| Crystal | Symmetry | System | Functional | Remark | Result | experimental value |
|---|---|---|---|---|---|---|
| AsCaMn2N | Cmcm, no. 63 | - | r2SCAN meta-GGA | - | calculated largest gap near EF 0.626 eV; calculated E_LUMO − E_HOMO 0.626 eV | - |
| Ga5P3Se3 | Pm, no. 6 | - | vdW-DF3-opt1 | - | calculated largest gap near EF 0.594 eV; calculated E_LUMO − E_HOMO 0.594 eV | - |
| monoclinic YNbO4 | - | Mn incorporated on the Y sublattice, 1 in 4 | sX-LDA | - | calculated largest gap near EF 2.456 eV; calculated E_LUMO − E_HOMO 2.456 eV; net spin magnetic moment per cell 4 Bohr magnetons; maximum local spin moment 4.065 Bohr magnetons | undoped YNbO4 (C2/c): optical gap = 4.4 eV (luminescence excitation spectrum) |
| CdCsLiTe2 | I-4m2, no. 119 | - | DD-r2SCANH | - | calculated largest gap near EF 3.061 eV; calculated E_LUMO − E_HOMO 3.061 eV | - |
| alpha-tin monoselenide | Pnma, no. 62 | aluminum replacing tin (AlSn), 1 out of 16 | r2SCAN+rVV10 | - | calculated largest gap near EF 0.616 eV; calculated E_LUMO − E_HOMO 0.000 eV | undoped SnSe (orthorhombic (GeS-type, Pnma)): band gap = 0.99 eV (single crystal, 20 K, x-polarised optical absorption) |
| wurtzite indium(III) arsenide | P63mc, no. 186 | aluminum replacing indium (AlIn), 25% Al doping | HSE06 hybrid DFT | doubtful | calculated largest gap near EF 0.818 eV; calculated E_LUMO − E_HOMO 0.818 eV | InAs (wurtzite, P63mc): band gap = 0.48 eV (nanostructure, 10 K, polarized photocurrent spectroscopy) |
| β-NOTa | P21/c, no. 14 | platinum replacing tantalum (PtTa), 1 out of 8 | DSH | - | calculated largest gap near EF 2.144 eV; calculated E_LUMO − E_HOMO 2.144 eV; net spin magnetic moment per cell 1 Bohr magnetons; maximum local spin moment 0.644 Bohr magnetons | undoped NOTa (P21/c): band gap = 2.5 eV |
| ordered In0.25Ga0.75P0.5Sb0.5 | P-4m2, no. 115 | - | MN12-SX | - | calculated largest gap near EF 0.592 eV; calculated E_LUMO − E_HOMO 0.592 eV | - |